Computed values

[LDA] lead tin sulfide (Pb₇SnS₈) [Fm3̄m, cubic]: V/N = 24.3 Å3/atom
[HSE06] ZrTiC2 [P4/mmm]: V/N = 11.5 Å3/atom
[LDA] InAl₂NAs₂ [P3m1, trigonal], +1.5% biaxial strain in the (0001) plane: V/N = 20.1 Å3/atom
[vdW-DF-cx] Zr2TaSi2 [P4/mbm]: V/N = 17.4 Å3/atom
[r2SCAN] calcium tin selenide (Ca₃SnSe₄) [P4/mmm, tetragonal], -0.8% biaxial strain in the (001) plane: V/N = 26.2 Å3/atom
[BEEF-vdW] 1T-TaSe2 [P-3m1], -0.8% uniaxial strain along [11-20]: V/N = 23.5 Å3/atom; vs experiment: unstrained TaSe2 (P63/mmc): volume = 21.58 Å³/atom (diffraction)
[r2SCAN] In3BSb4 [I-42m]: V/N = 30.0 Å3/atom
[SG4] beryllium zinc selenide (BeZnSe₂) [R3̄m, rhombohedral]: V/N = 16.2 Å3/atom
[r²SCAN+SOC] strontium magnesium palladium germanide (SrMgPdGe₂) [I4̄m2, tetragonal]: V/N = 20.8 Å3/atom
[r2SCAN] Ir-Pt-Ag compound IrPt₂Ag [Pmmm, orthorhombic]: V/N = 15.4 Å3/atom
[PET-OMat-S (machine-learned potential)] Rb₂H₂Te [C2/c, monoclinic], -0.8% biaxial strain in the (100) plane: V/N = 31.7 Å3/atom
[LDA] Hg5Se2Te3 [R3m], -0.75% uniaxial strain along [1-100]: V/N = 31.5 Å3/atom
[PBEsol] sodium silver zirconium sulfide (NaAg₃ZrS₄) [P4̄3m, cubic]: V/N = 24.3 Å3/atom
[PET-OMAD-S (machine-learned potential)] Cd₂AsCl [I4̄2d, tetragonal]: V/N = 28.8 Å3/atom
[r2SCAN] lead strontium tantalum oxide (Pb₃SrTa₂O₉) [P6₃/m, hexagonal]: V/N = 16.0 Å3/atom
[r2SCAN] Ag₂HgGeS₂Te₂ [C2, monoclinic]: V/N = 27.1 Å3/atom